Calculated properties

[r2SCAN] Sn2Ni2NbY [R3m]: theoretical smallest direct gap = 0.950 eV
[PET-OMat-S (machine-learned potential)] Ir3FeV2 [Cmmm]: G_VRH = 139.7 GPa, VRH-averaged elastic modulus E = 346.9 GPa, isotropic Poisson ratio (VRH) = 0.242, aggregate compressional wave velocity V_P = 5.191 km/s, transverse elastic wave velocity in the polycrystal = 3.030 km/s, Debye temperature from elastic wave velocities = 421.7 K
[r2SCAN] ordered In0.4Ga0.2Al0.4N [I-4m2]: V/N = 13 Å^3/atom
[r2SCAN] CsCl-type magnesium oxide, 4 GPa: harmonic average of the effective mass of holes over crystal directions = 1.097 m0
[HSE06] ordered MnClBr0.5I0.5 [R3m], +0.5% axial strain in the [0001] direction: magnetic moment per atom = 1.7 μB per atom
[PBEsol] MgSnO3 [Cmcm] (remark: doubtful): harmonic average of the effective mass of holes over crystal directions = 2.129 m0
[G0W0+BSE] WMoZrO8 [Cm], 12 GPa: binding energy E_b of the lowest-energy direct exciton = 0.925 eV, energy of the first bright exciton = 3.825 eV, BSE refractive index at 589 nm = 2.426
[rSCAN] SnKAs [P63mc]: theoretical band-gap energy = 0.6 eV [experiment: band gap = 0.65 eV (powder, diffuse reflectance)]
[DD-r²SCANH] K2O (dipotassium oxide) [Pnma]: theoretical smallest direct gap = 5.127 eV
[r²SCAN+rVV10] Pt6Cu2Zn [Fmmm]: enthalpy of formation = -0.2 eV per atom
[rev-vdW-DF2] Pt3TeSe5 [R3]: density of electronic states g(E) within roughly 0.2 eV on either side of the Fermi level = 0.305 states/eV per atom
[rev-vdW-DF2] TiPt3TeSe7 [Cm], (001) in-plane biaxial strain of +0.8%: density of electronic states g(E) within roughly 0.4 eV on either side of the Fermi level = 0.306 states/eV per atom, elastic strain energy = 0.568 meV/atom, average in-plane stress (tensile positive) = 0.579 GPa
[r²SCAN+rVV10] OsNa2Cl6 [R-3]: magnetic moment per atom = 0.2 μB per atom
[r²SCAN+rVV10] WMo2O8 [P-3m1], +1% biaxial strain in the (001) plane: density of electronic states g(E) within roughly 0.4 eV on either side of the Fermi level = 0.281 states/eV per atom, elastic strain energy = 1.409 meV/atom, average in-plane stress (tensile positive) = 1.373 GPa
[PBEsol] SnAlAuSe4 [C2], ordered C2 structure: mass per unit volume = 6.026 g/cm3, average nearest-neighbor distance = 2.444 angstrom, a = 8.009 angstrom, cell parameter along the b axis = 11.22 angstrom, unit cell dimension c = 12.76 angstrom, lattice parameter β (conventional cell) = 108.3 °
[PET-OMat-S+D3(BJ) (machine-learned potential)] IF5 [Cmc21], +1% biaxial strain in the (001) plane: V/N = 17 Å^3/atom [experiment: unstrained IF5 (C2/c): volume = 15.91 Å³/atom (diffraction)]
[PET-OMat-S (machine-learned potential)] Al2NiIr2MnSc2 [P-4m2]: compression modulus = 135 GPa
[vdW-DF-C09] Mg7Se5Te2 [R3m]: theoretical band-gap energy = 1.7 eV
[PBEsol] InPd2Pt3 [Fddd]: density of electronic states g(E) within roughly 0.4 eV on either side of the Fermi level = 0.832 states/eV per atom
[r²SCAN+D3(BJ)] NbMo3Se6Te2 [P3m1]: V/N = 22 Å^3/atom
[HSE06] Pb2Li2YCa [P-3m1], at the lattice parameters of CaYLi2Sn2: density of electronic states g(E) within roughly 0.2 eV on either side of the Fermi level = 0.373 states/eV per atom
[PBEsol+DMFT] CrIr3 [Pm-3m]: maximum PM-phase persistent d-shell moment = 1.117 Bohr magnetons, largest instantaneous d-shell moment m_inst = 2.322 Bohr magnetons, mass enhancement factor = 1.827
[HSE06] CsAuS2O8 [P-1]: enthalpy of formation = -1.3 eV per atom
[LDA] Rh (rhodium metal) [Fm-3m], (110) in-plane biaxial strain of -2%: theoretical band-gap energy = 0.0 eV [experiment: unstrained Rh (Fm-3m): band gap = 0 eV (a metal, no gap)]